DFT results

PBEsol run on Ni2PtPd (C2/m), -1% biaxial strain in the (001) plane finished: lattice constant a = 8.404 Å, lattice constant b = 2.639 Å, lattice constant c = 4.659 Å, density = 13.66 g/cm³, mean distance to the nearest neighbour = 2.570 Å, shortest distance from Pt to its first shell of neighbours = 2.569 Å
r2SCAN run on Cu₃AsS₄ (Pmn2₁), -0.8% (001) biaxial strain finished: lattice constant a = 7.312 Å, lattice constant b = 6.353 Å, lattice constant c = 6.151 Å, density = 4.577 g/cm³, mean distance to the nearest neighbour = 2.245 Å, shortest distance from S to its first shell of neighbours = 2.224 Å; vs measured: Cu3AsS4 (Pmn21): a = 7.426, b = 6.452, c = 6.163 Å (diffraction, on the paper's own axes); unstrained Cu3AsS4 (enargite, Pmn21): density 4.45 g/cm³ (specific gravity)
LDA run on TaZrHfSe₆, 2D slab finished: calculated band gap = 0.00 eV
PBEsol run on Ca₂Cs₂Cl₅Br (Cmmm) finished: calculated band gap = 5.03 eV